Calculated properties

At the GGA-PBEsol level, FePt₂Ni₅ in No. 123 shows a volume of 11.8 Å³/atom. At the MACE-MPA-0 (machine-learned potential) level, CoNiSn2 in Pnnm shows a volume of 17.4 Å³/atom. According to GGA-PBE, Co₃SeSn₂S in No. 160 has a volume of 16.2 Å³/atom. At the PBE+D3(BJ) level, HfSeTe in No. 156 (-3% strain applied along the [11̄00] axis) shows a volume of 26.0 Å³/atom. At the PBE+D3(BJ) level, SrSeS in No. 9 shows a volume of 26.9 Å³/atom. At the GGA-PBE level, anti-NiAs-type niobium nitride (+2% strain applied along the [0001] axis) shows a volume of 11.0 Å³/atom. Experiment gives unstrained NbN (P63/mmc) a volume of 10.55 Å³/atom (diffraction). According to DFT-LDA, CsAgO in No. 139 has a volume of 25.2 Å³/atom. When CsAgO (I4/mmm) is measured, the volume is 26.96 Å³/atom (diffraction). According to PET-OMAD-S (machine-learned potential), SnGe4SiN8 in C2/m (+2.4% biaxial strain in the (010) plane) has a volume of 10.6 Å³/atom. According to GGA-PBEsol, NbW in No. 65 (-0.75% strain applied along the [010] axis) has a volume of 16.4 Å³/atom. According to PET-OMAD-S (machine-learned potential), ZnPtF₆ in No. 148 has a volume of 12.5 Å³/atom. In the lab, it shows a volume of 12.37 Å³/atom (diffraction). At the SevenNet-l3i5+D3(BJ) (machine-learned potential) level, Hf₂ZrSiO₈ in No. 119 shows a volume of 12.1 Å³/atom. According to r2SCAN+D3(BJ), HfTiSe₄ in No. 164 has a volume of 23.5 Å³/atom. At the MACE-MPA-0 (machine-learned potential) level, MnCoPtPd in No. 47 shows a volume of 14.1 Å³/atom. At the MACE-MPA-0 (machine-learned potential) level, InSbNi₂O₆ in No. 146 (ε_biax = +1% in the (0001) plane) shows a volume of 11.6 Å³/atom. According to MACE-MPA-0 (machine-learned potential), Co₅Pd₂ in No. 12 has a volume of 12.4 Å³/atom. According to PET-MAD-S 1.6 (machine-learned potential), TaPbS₂ in No. 194 (ε_biax = -0.8% in the (0001) plane) has a volume of 21.7 Å³/atom. At the PET-MAD-S 1.6 (machine-learned potential) level, SnSi₇ in No. 156 shows a volume of 21.8 Å³/atom. According to r2SCAN+D3(BJ), NbPtS4 in P-3m1 has a volume of 19.3 Å³/atom. According to r2SCAN meta-GGA, Sn₄ZnSe₅ in No. 139 (at 3 GPa) has a volume of 24.9 Å³/atom. At the GGA-PBE level, hexagonal tungsten mononitride in No. 187 shows a volume of 10.4 Å³/atom. As measured, it has a volume of 10.23 Å³/atom (diffraction). According to PET-OMat-S+D3(BJ) (machine-learned potential), InGaSeTe in No. 187 has a volume of 29.5 Å³/atom. At the rev-vdW-DF2 level, GeSe in F-43m shows a volume of 31.4 Å³/atom. Experimentally, GeSe (Pnma) has a volume of 22.57 Å³/atom (diffraction). At the rev-vdW-DF2 level, boron antimonide (BSb) in No. 187 shows a volume of 23.0 Å³/atom. According to r2SCAN meta-GGA, chalcopyrite cadmium silicon arsenide in No. 122 has a volume of 24.0 Å³/atom.